DFT results

Compound; Space group; System; Theory; Result; measured
rhombohedral C3Si4Ge7; R3m, No. 160; -; PBEsol; "C33 245.6 GPa; C44 59.21 GPa; νH 0.233; hardness (Vickers, empirical estimate) 9.637 GPa; longitudinal sound velocity vl (polycrystalline) 6.348 km s⁻¹; aggregate shear-wave velocity VS 3.747 km s⁻¹"; -
orthorhombic BSeCl; Amm2, No. 38; -1% axial strain in the [010] direction; LDA; mean atomic volume 22 Å³/atom; -
alpha-SnS; Pnma; -1% uniaxial strain along [001]; optPBE-vdW; computed smallest valence-to-conduction band gap at the same k-point 1.229 eV; unstrained SnS (alpha-SnS, orthorhombic Pnma): smallest direct gap = 1.3 eV (single crystal, 300 K, spectroscopic ellipsometry)
Pb5S3Se2; R-3m; -; r²SCAN; "lattice parameter along the a axis 4.282 Å; cell parameter along the c axis 52.43 Å; mass per unit volume 7.721 g cm⁻³; mean NN distance 3.019 Å; smallest first-neighbour distance of sulfur 2.996 Å; distance from S to its farthest first-shell neighbor 3.000 Å"; -